Experimentally, PuPt2 (Fd-3m) has a volume of 18.53 Å³/atom (diffraction). We ran HISS on cubic PuPt₂ (space group Fd3̄m, no. 227) and found that its volume is 18.7 Å³ per atom.
We ran r2SCAN on tetragonal SrTi₂HfO₆ (space group P4/mmm, no. 123) and found that its volume is 11.5 Å³ per atom.
When orthorhombic Ag₃Au₅Al₆ (space group Amm2, no. 38) is calculated with SevenNet-l3i5 (machine-learned potential), the volume is 17.2 Å³ per atom.
Experiment gives unstrained BaF2 (Fm-3m) a volume of 19.86 Å³/atom (diffraction). We ran HSE06 on BaF2 (space group P4/nmm) (-1% uniaxial strain along [110]) and found that its volume is 18.3 Å³ per atom.
We ran GAM on orthorhombic NiPdIn₂ (space group Pmm2, no. 25) (ε_biax = +0.5% in the (001) plane) and found that its volume is 17.4 Å³ per atom.
When rhombohedral Sn₂SiC (space group R3m, no. 160) is calculated with PET-OMAD-S (machine-learned potential), the volume is 19.1 Å³ per atom.
We ran PBEsol on monoclinic Ge₆Si₅C₃ (space group Cm, no. 8) (at p = 8 GPa) and found that its volume is 15.6 Å³ per atom.
When monoclinic Cs₂Cu₂HfSe₄ (space group C2, no. 5) is calculated with r2SCAN, the volume is 29.0 Å³ per atom.
When trigonal ordered MnS₀.₇₅Se₀.₂₅ (space group P3m1, no. 156) is calculated with PBEsol, the volume is 22.1 Å³ per atom.
When tetragonal GeBi₂S₄ (space group I4̄m2, no. 119) is calculated with r2SCAN, the volume is 24.6 Å³ per atom.
We ran PBEsol on trigonal SnPdTe₃Se (space group P3m1, no. 156) (ε_biax = -0.75% in the (0001) plane) and found that its volume is 25.3 Å³ per atom.
When orthorhombic CBrN (space group Pmmn, no. 59) (ε_biax = +1.6% in the (010) plane) is calculated with rVV10, the volume is 21.7 Å³ per atom.
We ran SevenNet-l3i5 (machine-learned potential) on Pb2TiO4 (space group I4/mmm) and found that its volume is 14.5 Å³ per atom.
We ran SG4 on monoclinic Lu₃Ru₂Zn₄ (space group C2/m, no. 12) and found that its volume is 17.7 Å³ per atom.
When unstrained RbCr5S8 (C2/m) is measured, the volume is 18.40 Å³/atom (diffraction). We ran PET-OMat-S (machine-learned potential) on monoclinic RbCr₅S₈ (space group C2/m, no. 12) (ε_biax = +1% in the (001) plane) and found that its volume is 19.4 Å³ per atom.
Measurements on CdTe (F-43m) find a volume of 34.01 Å³/atom (diffraction). When wurtzite CdTe (space group P6₃mc, no. 186) is calculated with PBEsol, the volume is 33.9 Å³ per atom.
When rhombohedral Co₂NiSi₂ (space group R3m, no. 160) is calculated with HSE06, the volume is 10.5 Å³ per atom.
We ran r2SCAN on cubic Cs₂NaNF₆ (space group Fm3̄m, no. 225) and found that its volume is 15.7 Å³ per atom.
We ran PBEsol on orthorhombic Ni₃O₂ (space group Cmcm, no. 63) (remark: doubtful) and found that its volume is 9.9 Å³ per atom.
Experimentally, unstrained BaBiO3 (R-3) has a volume of 16.58 Å³/atom (diffraction). We ran HSE06 on rhombohedral BaBiO₃ (-3% axial strain in the [0001] direction) and found that its volume is 16.2 Å³ per atom.
We ran r2SCAN on trigonal ordered Hf₀.₅Zr₀.₅CuGa (space group P3̄m1, no. 164) and found that its volume is 16.2 Å³ per atom.
In the lab, unstrained Mo3S4 (R-3) shows a volume of 18.99 Å³/atom (diffraction). When Chevrel-phase Mo₃S₄ (-2.25% axial strain in the [11̄00] direction) is calculated with non-SCC DFTB+LJ (tight binding) (remark: doubtful: the cell isn't fully relaxed), the volume is 21.4 Å³ per atom.
We ran PET-OMat-S (machine-learned potential) on orthorhombic Ti₂Ta₂CoAl₇ (space group Imm2, no. 44) (ε_biax = -1% in the (001) plane) and found that its volume is 15.3 Å³ per atom.
When monoclinic Ir₂RhCu₂₁ (space group P2/m, no. 10) is calculated with r2SCAN, the volume is 11.9 Å³ per atom.
We ran r2SCAN on orthorhombic La₂Co₂NiPt (space group Pmma, no. 51) (ordering with Pmma symmetry, 100% of pairs unlike) and found that its volume is 20.4 Å³ per atom.
We ran r2SCAN on tetragonal ordered Mg₀.₄Cd₀.₆Se (space group I4̄m2, no. 119) and found that its volume is 27.8 Å³ per atom.
We ran PET-OMat-S (machine-learned potential) on orthorhombic SrPd₂B₂ (space group Fddd, no. 70) and found that its volume is 16.3 Å³ per atom.
When trigonal Sn₆Ge₅Si (space group P3m1, no. 156) (ε_biax = -1.6% in the (0001) plane) is calculated with GFN1-xTB (tight binding), the volume is 27.9 Å³ per atom.
We ran PET-OMat-S (machine-learned potential) on tetragonal LiSbO₂ (space group P4/nmm, no. 129) and found that its volume is 14.0 Å³ per atom.
As measured, MoAs2 (C2) has a volume of 16.77 Å³/atom (diffraction). When MoAs2 (space group Cmc21) is calculated with r2SCAN, the volume is 17.1 Å³ per atom.
We ran PBEsol on tetragonal Sc₃Ru₂Ga (space group P4/mmm, no. 123) (ε_biax = +1% in the (001) plane) and found that its volume is 16.9 Å³ per atom.
When BaIr2Ga5 (space group Immm) is calculated with PBEsol, the volume is 19.3 Å³ per atom.